Cd₃Hg₂Zn₃S₈ (space group P3m1) (P = 4.5 GPa) was studied in HSE06, where its volume equals 22.1 Å³/atom.
Within r2SCAN, Ag₄OSe (space group P4mm) is found to have a volume of 21.3 Å³/atom.
LaGa₃Al₄ (space group P4/mmm) was studied in HSE12, where its volume equals 20.0 Å³/atom.
Within HSE06, NiCuTe (space group F4̄3m) (-3% (001) biaxial strain) is found to have a volume of 16.3 Å³/atom.
Within WC, InGaTeS₅ (space group P1) is found to have a volume of 26.1 Å³/atom.
ScPtAs (space group F4̄3m) was studied in PBEsol, where its volume equals 18.9 Å³/atom.
Within r2SCAN, In3Al2As3Sb2 (space group R3m) (+3% biaxial strain in the (10-10) plane) is found to have a volume of 29.9 Å³/atom.
Within r2SCAN, CdAlF₆ (space group R3̄) (remark: doubtful) is found to have a volume of 12.5 Å³/atom.
Within PBEsol+U, ScAuO₂ (space group P6₃/mmc) is found to have a volume of 13.5 Å³/atom.
Ba₂N₂F (space group C2/c) (-2% (001) biaxial strain) was studied in PBEsol, where its volume equals 18.6 Å³/atom.
Within PET-OMat-S (machine-learned potential), Ca₂N₂H (space group C2/c) is found to have a volume of 15.0 Å³/atom.
Within PBEsol, Ti₂SiC (space group P4/mmm) is found to have a volume of 12.9 Å³/atom.
Within PBEsol, ScNi₄Al (space group Cmmm) is found to have a volume of 12.9 Å³/atom.
Within HSE12, Ba2LaBiO6 (space group C2/m) (-3% uniaxial strain along [010]) is found to have a volume of 16.5 Å³/atom.
Within PET-OMat-S (machine-learned potential), Cu₂AlGaSe₄ (space group I4̄) is found to have a volume of 22.4 Å³/atom.
Within r²SCAN+rVV10, K₂CoF₂Br₂ (space group C2/m) is found to have a volume of 21.8 Å³/atom.
Within PBEsol, aluminium (Al) (space group Fm3̄m) is found to have a volume of 16.2 Å³/atom. As measured, it has a volume of 16.41 Å³/atom (diffraction).
Within N12, Ti₃Cu (space group Pm3̄n) is found to have a volume of 15.1 Å³/atom. Measurements on Ti3Cu (P4/mmm) find a volume of 15.53 Å³/atom (diffraction).
Sr2ZnO3 (space group Pnma) (-1% biaxial strain in the (100) plane) was studied in PBEsol, where its volume equals 14.2 Å³/atom.
Within PBEsol, magnesium dioxide (MgO₂) (space group Pa3̄) (-1.5% (001) biaxial strain) is found to have a volume of 9.2 Å³/atom.
fct iron platinum (uniaxial strain ∥ [100]: +3%) was studied in r2SCAN, where its volume equals 14.1 Å³/atom. Experimentally, unstrained FePt (P4/mmm) has a volume of 13.70 Å³/atom (diffraction).
HfZrTiTe₆ (space group P312) was studied in r²SCAN+D3(BJ), where its volume equals 29.5 Å³/atom.
NaLaTe2 (space group R-3m) was studied in HSE06, where its volume equals 34.8 Å³/atom.
Within PET-MAD-S 1.6 (machine-learned potential), K₆OPo₂ (space group P3̄m1) is found to have a volume of 34.0 Å³/atom.